tetragonal Cs<sub>2</sub>NaLaSb<sub>2</sub> (#115) / DFT-HSE06 / theoretical energy gap 1.90 eV
orthorhombic LaCu<sub>5</sub>Ge<sub>3</sub> (#63) / DFT-r2SCAN / atomic volume 16.1 Å3/atom
trigonal ErNd$_{2}$Li$_{3}$Se$_{2}$S$_{4}$ (P-3m1), start: r²SCAN / GW (G₀W₀@r2SCAN) (remark: 4f levels left out) / theoretical energy gap 3.04 eV
PdPtI4 (P42/m) / DFT-HSE06 / theoretical direct band gap 1.53 eV
rhombohedral Lu<sub>3</sub>Hf<sub>3</sub>TaO<sub>13</sub> (#146) / r2SCANh / theoretical direct band gap 5.22 eV / theoretical SOC-corrected band gap 5.08 eV / mass density 10.36 g cm⁻³ / decomposition energy (negative if stable) -1 meV/atom
monoclinic Li<sub>2</sub>O<sub>2</sub> (#14) / DFT-HSE06 / theoretical energy gap 5.08 eV; vs experimental value: Li2O2 (P63/mmc): optical gap = 3.0 eV (powder, 295 K, UV/Vis diffuse reflectance)
tetragonal Bi<sub>2</sub>AcO<sub>4</sub>Cl (#123) / r2SCAN+rVV10 / decomposition energy (negative if stable) -14 meV/atom
orthorhombic Sr<sub>3</sub>Fe<sub>2</sub>O<sub>5</sub> (#71) / HSE06+D3 / net spin moment 0.00 μB/atom
tetragonal CsOH·2H<sub>2</sub>O (#99), compare: structure / DFT-PBE / equilibrium volume V<sub>0</sub> (GGA-PBE) 12.15 Å3/atom / formation energy ΔE<sub>f</sub> at the Perdew–Burke–Ernzerhof level -1.165 eV atom⁻¹; vs experimental value: CsH5O3 (Pca21): volume = 11.31 Å³/atom (diffraction)
cubic PaPtSn (#216) / DFT-r2SCAN / mass density 12.15 g cm⁻³ / cohesive energy 5.97 eV atom⁻¹ / DOS at E<sub>F</sub> 0.359 per eV per atom
cubic TiVRh<sub>6</sub> (#225) / DFT-r2SCAN / mass density 10.87 g cm⁻³ / decomposition energy (negative if stable) -1 meV/atom / cohesive energy 5.80 eV atom⁻¹ / DOS at E<sub>F</sub> 0.59 per eV per atom
cubic MgPd<sub>2</sub>Al (#225) / DFT-PBE / net spin moment 0.00 μB/atom
Na2S2O7 (P1) / DFT-HSE06 / atomic volume 14.9 Å3/atom; vs experimental value: Na2S2O7 (P-1): volume = 12.47 Å³/atom (diffraction)
tetragonal ZnBe<sub>2</sub>N<sub>2</sub> (#115) / DFT-HSE06 / E<sub>f</sub> -0.72 eV atom⁻¹
trigonal Sr<sub>3</sub>P<sub>2</sub> (#164) / DFT-PBE / mass density 3.38 g cm⁻³ / cohesive energy 3.42 eV atom⁻¹; vs experimental value: Sr3P2 (phase not stated): density = 2.68 g/cm³
orthorhombic FeTe (#67) / r2SCAN+rVV10 / atomic volume 25.1 Å3/atom; vs experimental value: FeTe (P63/mmc): volume = 17.67 Å³/atom (diffraction)
orthorhombic Cs<sub>4</sub>FeTe<sub>2</sub>I<sub>2</sub> (#71) / r2SCAN+rVV10 / net spin moment 0.00 μB/atom
tetragonal LiAlTe<sub>2</sub> (#92) / DFT-HSE06 / theoretical energy gap 2.72 eV
tetragonal Be<sub>2</sub>NF (#122) / DFT-r2SCAN / theoretical energy gap 5.24 eV
orthorhombic K<sub>2</sub>CuVS<sub>4</sub> (#70) / DFT-PBE / atomic volume 25.8 Å3/atom
tetragonal Li<sub>2</sub>MgI<sub>4</sub> (#82) / DFT-HSE06 / theoretical direct band gap 4.92 eV
hexagonal TbMgPd (#189) / DFT-PBE / modulus of rigidity (G) 19 GPa / tensile modulus 53 GPa
rhombohedral EuCN<sub>2</sub> (#166) / DFT-r2SCAN / mass density 4.82 g cm⁻³ / cohesive energy 5.78 eV atom⁻¹ / DOS at E<sub>F</sub> 0.03 per eV per atom
monoclinic K<sub>2</sub>Ta<sub>3</sub>Se<sub>9</sub> (#8) / DFT-r2SCAN / E<sub>f</sub> -0.94 eV atom⁻¹
cubic Sc<sub>2</sub>Ni<sub>6</sub>B (#225) / DFT-r2SCAN / mass density 7.10 g cm⁻³ / decomposition energy (negative if stable) -16 meV/atom / cohesive energy 5.17 eV atom⁻¹ / DOS at E<sub>F</sub> 0.53 per eV per atom
hexagonal ScTiFe<sub>3</sub>Si (#186) / DFT-r2SCAN / atomic volume 13.6 Å3/atom
tetragonal LiZrNi<sub>2</sub>H<sub>5</sub> (#123) / DFT-PBEsol / atomic volume 7.8 Å3/atom
rhombohedral Tl<sub>2</sub>SnTe<sub>2</sub> (#166) / r2SCAN+rVV10 / E<sub>f</sub> -0.30 eV atom⁻¹
hexagonal CoTeCl (#194) / r2SCAN+rVV10 / atomic volume 22.6 Å3/atom
monoclinic SeS<sub>2</sub> (#5) / DFT-r2SCAN / theoretical energy gap 1.97 eV
hexagonal Gd<sub>2</sub>Pt<sub>17</sub> (#187) / DFT-PBE / compression modulus 195 GPa
cubic Fe<sub>5</sub>O<sub>8</sub> (#216) / r2SCAN+U / atomic volume 11.3 Å3/atom